DFT results

When Ta2Co21B6 [Fm-3m] is calculated with GGA-PBE, the formation energy is -0.28 eV/atom.
When NbAs [I41md] (on the lattice of NbP) is calculated with SevenNet-l3i5 (machine-learned potential), the elastic stiffness c44 is 75.20 GPa, the Voigt-Reuss-Hill Poisson ratio ν_VRH is 0.369, the polycrystalline longitudinal sound velocity is 6.745 km/s, the polycrystalline transverse sound velocity is 3.073 km/s and the elastic Debye temperature θD is 408.2 K. Measurements on unstrained NbAs (Weyl semimetal phase, I41md) find a Debye temperature of 450 K (single crystal, calorimetric, thermal relaxation calorimetry).
When Al₂AsSb [#160] is calculated with PBEsol0, the calculated direct band gap is 1.810 eV.
We ran GGA-PBE on PbSn [#166] ((10-10) plane strained biaxially by -1.5%) and found that its density of states within about 0.2 eV of the Fermi energy is 0.537 states/eV per atom, its mean carrier speed at the Fermi energy is 12.78 10⁵ m/s and its average in-plane normal stress (+ tensile, − compressive) is 0.041 GPa.
We ran r2SCAN+D4 on BiSbSe₃ [#62] and found that its V/N is 28.3 Å³/atom.
We ran CHGNet 0.3.0 (machine-learned potential) on YGe2TaO6 [P4/mmm] (at 12 GPa) and found that its V/N is 13.4 Å³/atom.
We ran GGA-PBEsol on Ba₂ZrTiO₆ [#123] ((001) plane strained biaxially by +1.5%) (remark: doubtful) and found that its average electron effective mass is 0.70 m0.
We ran GGA-PBE on Mn₂CoNi [#47] ((100) plane strained biaxially by +1.5%) and found that its longest Ni–X distance (X = first-shell neighbor) is 2.565 Å and its perpendicular strain ε⊥ along the (100) normal is -0.354 %.
When Al8As7Sb [Pm] is calculated with r²SCAN (remark: doubtful: it includes the strain energy of another functional's geometry), the formation energy is -0.56 eV/atom.
When K2Au2I3Cl3 [Fmm2] is calculated with BLYP+D3, the formation energy is -1.06 eV/atom.
We ran PET-OMat-S+D3(BJ) (machine-learned potential) on 2H-ScCuO₂ ((10-10) plane strained biaxially by -2.4%) and found that its minimum optical phonon frequency ω_min at the Γ point (imaginary modes negative) is 30.34 cm-1.
We ran r²SCAN on CuVGe2O6 [C2/c] and found that its largest on-site spin moment is 2.060 μ_B.